Calculated properties

DFT-PBE predicts that Br2 Cs2 I4 Sn1 (I4/mmm) has a theoretical band gap of 0.42 eV. Experiment gives Br2 Cs2 I4 Sn1 (alloy, Fm-3m) an optical gap of 1.4 eV (film, UV-vis-NIR absorption edge).

PBE+D3(BJ) gives a two-dimensional crystal of Ga2 Se1 Te1 (R3m) (2L) a theoretical band gap of 0.94 eV. Measurements on GaTe0.5Se0.5 (alloy, monoclinic, C2/m) find a band gap of 1.8 eV (nanostructure, photoluminescence).

HSE06@PBE predicts that a two-dimensional crystal of I6 Pb1 Sn1 (R3) (2L) has a theoretical band gap of 1.45 eV.

DFT-PBE gives the (110) surface of zinc-blende ZnS (F-43m) (9.5 Å film) a theoretical band gap of 2.49 eV. When bulk ZnS (zincblende, F-43m) is measured, the band gap is 3.54 eV (300 K, direct).

rev-vdW-DF2 gives a two-dimensional crystal of Ag1 P2 S6 Sc1 (P-31c) (2L) a theoretical band gap of 1.92 eV.

HSEsol predicts that the (100) Cd2 S3 Zn1 surface (I-4m2) (thickness t = 8.1 Å) has a theoretical band gap of 2.72 eV.

HSE06@PBE predicts that a two-dimensional crystal of S3 Se1 Sn2 (Cm) (4L) has a theoretical band gap of 1.48 eV.

LAK gives the (110) indium arsenide surface (thickness t = 17.2 Å) a theoretical band gap of 1.03 eV. In the lab, bulk InAs (F-43m) shows a band gap of 0.35 eV (300 K).

DFT-r2SCAN gives a sheet of W3SeS5 a theoretical band gap of 1.88 eV.

HSE06@PBE predicts that SnGeSiN4 (P21/m) has a theoretical band gap of 3.29 eV.

DFT (LDA) predicts that a two-dimensional crystal of Cl1 Mn1 P1 Zn1 (R3m) (1L) (remark: not the ground state) has a theoretical band gap of 0.00 eV.

DFT-PBEsol gives the (11-20) Cu1 S2 Sc1 surface (P3m1) (thickness t = 9.3 Å) a theoretical band gap of 1.02 eV. As measured, bulk Cu1 S2 Sc1 (P3m1) has a band gap of 1.8 eV (optical absorption).

WC predicts that indium phosphide has a theoretical band gap of 0.31 eV. Experiment gives it a band gap of 1.35 eV (sphalerite, at Γ).

DFT-PBE predicts that the (0001) In2 Pt3 surface (P63/mmc) (thickness t = 6.9 Å) has a theoretical band gap of 0.00 eV. Experiment gives bulk In2 Pt3 (P63/mmc) a band gap of 0 eV (a metal, no gap).

DFT-PBEsol predicts that the (110) surface of RhNiAl2 (P4/mmm) (4.2 Å film) has a theoretical band gap of 0.00 eV.

DFT-HSE06 gives Mg1 O6 Sn1 Zn4 (Cm) a theoretical band gap of 1.49 eV.

HSEsol predicts that Mo1 Se4 W1 (C2/m) has a theoretical band gap of 1.43 eV. When Mo0.5W0.5Se2 (monolayer, P63/mmc) is measured, the optical gap is 1.57 eV (monolayer, 300 K, photoluminescence).

HSE06@PBE gives a (11-20) film of YAlO3 (about 11 Å thick (on the ordered crystal's own axes), with Se for the outermost O) a theoretical band gap of 3.88 eV.

HSE06@PBE predicts that a two-dimensional crystal of gamma-gallium selenide (2L) has a theoretical band gap of 2.22 eV. In the lab, GaSe (R3m) shows a band gap of 3.0 eV (film, doped, 2 layers, 77 K, Scanning tunnelling spectroscopy).

PBE0@PBE predicts that B2 Li2 Na2 O5 (P1) has a theoretical band gap of 6.54 eV.

PBE0@PBE predicts that a two-dimensional crystal of Br5 Cd4 Cl2 I1 has a theoretical band gap of 4.83 eV.

HSEsol predicts that wurtzite cadmium oxide (P63mc) has a theoretical band gap of 1.01 eV. Experimentally, CdO (Fm-3m) has an optical gap of 2.5 eV (direct).

PBE0 predicts that CdZnV2O7 (C2) has a theoretical band gap of 4.71 eV.

PBE0 gives Cu1 K2 Na3 Sb2 (R3m) a theoretical band gap of 1.99 eV.

DFT-r2SCAN predicts that N2 Nb1 Ta1 (C2) has a theoretical band gap of 0.00 eV.

DFT-HSE06 predicts that a two-dimensional crystal of Ge1 O3 Ti1 (R-3) (1L) has a theoretical band gap of 2.88 eV.

DFT-r2SCAN gives InGaAl2O6 (R3) a theoretical band gap of 3.87 eV.

DFT-PBE predicts that the (110) surface of GeSiO4 (C2221) (5.1 Å film) has a theoretical band gap of 4.21 eV.

HSE06@PBE predicts that a two-dimensional crystal of Ga1 In3 S4 (Cm) (1L) has a theoretical band gap of 2.63 eV.

DFT (LDA) gives the (11-20) surface of LiCaGaAs2 (P3m1) (4.2 Å film) a theoretical band gap of 1.31 eV.

PBE+D3(BJ) predicts that a two-dimensional crystal of Bi1 Sb3 Se4 Te2 (Pm) (2L) has a theoretical band gap of 0.49 eV.

WC gives Al1 N3 Sc1 Y1 (Imm2) a theoretical band gap of 0.53 eV.